Simulation summary

TiCrNiAl (F-43m), -1.2% uniaxial strain along [001]
functional: HSE06 hybrid DFT
lowest optical phonon at the zone centre (negative if imaginary): 146.5 cm⁻¹

Ga2Al2PAs3 (Fmm2), (001) in-plane biaxial strain of +1.5%
functional: OFR2
volume: 22.3 Å³/atom

SrLu2Se4 (Fd-3m)
functional: DFT (PBEsol)
shear modulus (Hill average): 6.05 GPa
Young's modulus (Hill average): 17.47 GPa
elastic constant C11: 52.29 GPa
elastic constant C12: 51.12 GPa
elastic constant C44: 17.46 GPa

K2CaSnS4 (P2/m)
functional: vdW-DF2
formation energy: -1.49 eV/atom

HfTiNi3W (R3m)
functional: vdW-DF2
remark: doubtful: it includes the strain energy of another functional's geometry
formation energy: -0.17 eV/atom

IrAl5 (Pmmm), +1.6% biaxial strain in the (010) plane
functional: r2SCAN meta-GGA
remark: without LO-TO splitting
highest zone-center phonon: 399 cm-1

Cs2AgRhCl6 (Fm-3m)
functional: PET-OMat-S (machine-learned potential)
formation energy: -1.33 eV/atom

face-centered cubic aluminum
functional: DFT (PBEsol)
density of states within about 0.2 eV of the Fermi level: 0.385 states/eV per atom
mean Fermi velocity: 14.91 10⁵ m/s
Drude plasma energy (mean over directions): 12.40 eV
resistivity times mean free path, ρλ (mean over directions): 5.045 10⁻¹⁶ Ω m²
lab value: plasma energy = 14.98 eV, product of resistivity and mean free path = 7.6 10⁻¹⁶ Ω m² (single crystal, by Fuchs' model, residual resistivity against thickness)

K2MoOF5 (I4mm)
functional: DD-r²SCANH
calculated band gap: 7.00 eV

Sc3Ti3Ru2Al4 (I4/mmm)
functional: SevenNet-0 (machine-learned potential)
volume: 17.1 Å³/atom

Sn2Ge2SSe3 (R3m)
functional: HSE06 hybrid DFT
volume: 25.0 Å³/atom

MgRhZn (Amm2), (100) in-plane biaxial strain of +3%
functional: r2SCAN meta-GGA
remark: without LO-TO splitting
highest zone-center phonon: 332 cm-1

ferruccite (sodium tetrafluoroborate), under 3 GPa
functional: DFT (PBEsol)
lowest optical phonon at the zone centre (negative if imaginary): 33.70 cm⁻¹

L12 trinickel aluminide
functional: SevenNet-l3i5 (machine-learned potential)
volume: 11.2 Å³/atom

Ba2ScNaO4 (P4/mmm)
functional: DFT (PBEsol)
lowest optical phonon at the zone centre (negative if imaginary): 66.99 cm⁻¹

CaLaS2 (R-3m)
functional: PET-OMat-S (machine-learned potential)
elastic constant C44: 51.92 GPa
Poisson's ratio (Hill average): 0.254
longitudinal speed of sound in a polycrystal: 5.316 km/s
transverse speed of sound in a polycrystal: 3.054 km/s
elastic Debye temperature: 348.4 K